crystal & space group & functional & volume per atom [Å^3/atom] & measured \\
\hline
Ca₃Y₄Te₅Br₈ & C2/m & r2SCAN+rVV10 & 34 & - \\
mercury selenide Hg₂Se & C2/c & optB86b-vdW & 27 & - \\
actinium nickel vanadium oxide Ac₂NiVO₆ & C2/m & r2SCAN+U & 12 & - \\
rubidium chromium sulfide Rb₄Cr₆S₇ & Amm2 & r2SCAN+rVV10 & 25 & - \\
ScMn2Al3 & Pmmm & DFT (r2SCAN) & 16 & - \\
beta-copper(I) chloride & - & DFT (r2SCAN) & 19 & volume = 21.25 Å³/atom (diffraction) \\
radium lutetium copper selenide RaLuCuSe₃ & C2/m & DFT (r2SCAN) & 28 & - \\
barium nickel technetium oxide Ba₂NiTcO₆ & Fm3̄m & r2SCAN+U & 13 & - \\
KGeON & Pca2₁ & DFT (r2SCAN) & 15 & - \\
Mn₂Ga₃ intermetallic & P4/m & DFT (r2SCAN) & 14 & - \\
Mo₃Be intermetallic & Cmcm & DFT (r2SCAN) & 14 & - \\
lithium zirconium titanium oxide Li₄ZrTiO₆ & C2/m & DFT (r2SCAN) & 9 & - \\
barite-type calcium sulfate & - & DFT (r2SCAN) & 12 & CaSO4 (Cmcm): volume = 12.73 Å³/atom (diffraction) \\
lithium cobalt indium oxide Li₂CoInO₄ & C2/m & hybrid DFT (HSE06) & 9 & - \\
yttrium nickel boride YNi₂B₂ & C2/c & r2SCAN+rVV10 & 12 & - \\
yttrium bismuth vanadium oxide YBiV₂O₈ & I4̄m2 & DFT (r2SCAN) & 14 & - \\
cerium molybdenum boride CeMoB₄ & Cmmm & DFT (r2SCAN) & 11 & - \\
titanium ruthenium arsenide Ti₆Ru₅As₆ & Amm2 & r2SCAN+rVV10 & 15 & - \\
nickel thorium oxide NiThO₃ & Pm3̄m & r2SCAN+U+rVV10 & 11 & - \\
cobalt zirconium fluoride CoZrF₇ & Cmcm & DFT (r2SCAN) & 14 & - \\
potassium perchlorate & I4₁/a & PBE0 & 16 & KClO4 (Pnma): volume = 14.80 Å³/atom (120 K, diffraction) \\
Li₂FeTeO₆ & Pc & DFT (r2SCAN) & 10 & - \\
BaAl2Si2O8 & P-3 & DFT (r2SCAN) & 15 & BaAl2Si2O8 (P21/c): volume = 14.35 Å³/atom (diffraction) \\
Cs₅S₂Cl & I4/mcm & r2SCAN+rVV10 & 39 & - \\